According to PET-OMAD-S (machine-learned potential), Au3Sn4 (C2/m) has an energy of formation of -0.2 eV per atom.

At the HSE06 level, Pb2FeNbO6 (Fm-3m) (uniaxial strain ε = +2.4% along [110]) (remark: not the ground state) shows a net moment of 0.5 μB per atom.

At the r²SCAN level, Zr3Fe8Zn (R3m) (spin polarisation off) shows a density of states within about 0.4 eV of the Fermi level of 1.524 states/eV per atom.

In the lab, TiAg (P4/nmm) shows a formation enthalpy of -0.01658 eV/atom (powder, direct synthesis calorimetry). At the r²SCAN level, B11 TiAg (P4/nmm) shows an energy of formation of -0.1 eV per atom.

According to vdW-DF-C09, CsSnSb (P6_3mc) has an elastic Debye temperature of 158.4 K.

At the PBEsol level, NaAlSe2 (I-42d) (in the unit cell of AgAlSe2) (remark: without LO-TO splitting) shows a top optical phonon of 394 cm⁻¹.

According to MGGAC, Ag2HfWO6 (R3) has a median energy of the optical transitions of 6.977 eV.

According to SCAN+rVV10, Zr2V2C3 (R3m) has a theoretical band gap of 0.0 eV.

According to r²SCAN, W2Fe3Si (P6_3/mmc) (parallel spin configuration) has a largest spin moment on one atom of 2.494 μB.

At the r²SCAN level, LiScTaCoCu2Al3 (Pm) (-0.8% isotropic strain within the (001) plane) shows a theoretical band gap of 0.0 eV.

At the r²SCAN level, Bi2SeO6 (Cmce) (on the lattice of Bi2TeO6) shows a mean distance to the nearest neighbour of 2.038 Å and a mean distance from the Se site to its 6 nearest neighbours of 1.900 Å.

According to PBEsol, ordered GeSe0.25Te0.75 (Cm) has an energy of formation of -0.1 eV per atom.

According to r²SCAN, cubic BaZrO3 (Pm-3m) (-3% biaxial strain in the (110) plane, other dimensions held) has a mean electron mass of 0.49 electron masses.

At the vdW-DF2 level, WPt2Al4 (R-3m) shows a density of states within about 0.4 eV of the Fermi level of 0.601 states/eV per atom.

At the HSE06 level, WRu8 (I4/mmm) (+3% shear deformation between [001] and [110]) shows a theoretical band gap of 0.0 eV.

At the AM05 level, Zr4Ti4CuAg3 (I4mm) (remark: doubtful: it includes the strain energy of another functional's geometry) shows an energy of formation of -0.1 eV per atom.